Compound; Space group; Case; Method; Remark; Maximum zone-center phonon frequency (no LO-TO splitting) [cm^-1]; experimental value
hexagonal SnCr3Ge2; P6/mmm; -; HSE12s; without LO-TO splitting; 404; -
Ba4CaTe5; I4/mmm; +0.8% biaxial strain in the (110) plane; PBEsol; without LO-TO splitting; 160; -
γ-InSe; R3m; +1.12% shear strain between [1-100] and [11-20]; rVV10; without LO-TO splitting; 211; unstrained InSe (gamma (layered), R3m): highest zone-centre phonon 227 cm⁻¹ (Raman)
monoclinic BaSr5O6; C2/m; -; PET-MAD-S 1.6 (machine-learned potential); without LO-TO splitting; 427; -
monoclinic ZnCd2STe2; Cm; -; PBEsol; without LO-TO splitting; 293; -
monoclinic Ge6S5Te; C2/m; -; PBEsol; without LO-TO splitting; 216; -
rhombohedral Al3In2As2Sb3; R3m; on the lattice of In2Ga3As2Sb3; r²SCAN; without LO-TO splitting; 355; -
tetragonal PtMoO4; I41md; -; HSE06; without LO-TO splitting; 778; -
gamma′-trinickel aluminide; Pm-3m; -1% uniaxial strain along [001]; r²SCAN; without LO-TO splitting; 349; -
rhombohedral Ta2BaAs2O11; R-3m; +2.4% biaxial strain in the (11-20) plane; PBEsol; without LO-TO splitting; 1026; -
tetragonal Sn2AuInAg2; P-4m2; -; HISS; without LO-TO splitting; 157; -
monoclinic Au2ScLuO6; P2/m; +3% biaxial strain in the (100) plane; PET-MAD-S 1.6 (machine-learned potential); without LO-TO splitting; 732; -
tetragonal scheelite BiVO4; I41/a; +3% biaxial strain in the (110) plane; r²SCAN; without LO-TO splitting; 848; unstrained BiVO4 (C2/c): highest zone-centre phonon 820 cm⁻¹ (powder, symmetric V-O stretching, Raman-active modes only, Raman spectroscopy)
tetragonal SnNi6Ta; P4/mmm; +2% biaxial strain in the (110) plane; HISS; without LO-TO splitting; 263; -
trigonal Sn2Ti6O; P-3m1; -; MACE-MPA-0 (machine-learned potential); without LO-TO splitting; 480; -
orthorhombic Mn3FeB2; Fmm2; -1% biaxial strain in the (001) plane; PET-OMat-S (machine-learned potential); without LO-TO splitting; 613; -
Ba2Au2Sn; Immm; -3% biaxial strain in the (100) plane; HSE06; without LO-TO splitting; 116; -
B19 PtTi; -; -2% biaxial strain in the (001) plane; HSE06; without LO-TO splitting; 286; -
rhombohedral Y2SeH4; R-3m; on the lattice of Y2SH4; MACE-MPA-0 (machine-learned potential); without LO-TO splitting; 1226; -
K2NiF4-type Rb2ZnF4; I4/mmm; -; HSE06; without LO-TO splitting; 345; -
trigonal PtRbO6I; P312; +1.6% biaxial strain in the (11-20) plane, other dimensions held; PBEsol; without LO-TO splitting; 636; -
CsKAsH; P3m1; -; MACE-MPA-0 (machine-learned potential); without LO-TO splitting; 1906; -
triclinic SAt; P-1; on the lattice of SeAt; BEEF-vdW; without LO-TO splitting; 422; -
tetragonal WMoGa2O8F2; P-4m2; -1.6% uniaxial strain along [100]; PBEsol; without LO-TO splitting; 1015; -
monoclinic AlGaIn3As5; Cm; on the lattice of In3GaAlP5; r²SCAN; without LO-TO splitting; 396; -
orthorhombic strontium hydride; -; -; PBEsol; without LO-TO splitting; 1059; -
hexagonal In2LiAuO4; P-6m2; at 4 GPa; r²SCAN; without LO-TO splitting; 917; -
tetragonal Bi2Ti2ZrSc; I4mm; -; HSE06; without LO-TO splitting; 278; -
trigonal In6P3AsSb2; P3m1; -1% uniaxial strain along [1-100]; PBEsol; without LO-TO splitting; 313; -
tetragonal Cu2MgSiS4; I-42m; +1.5% biaxial strain in the (001) plane; r2SCAN+D3(BJ); without LO-TO splitting; 503; -
tetragonal LuTaO4 (lutetium tantalate); I41/a; -; PBEsol; without LO-TO splitting; 798; -
InAsO4; I41/a; -; PET-OMAD-S (machine-learned potential); without LO-TO splitting; 771; -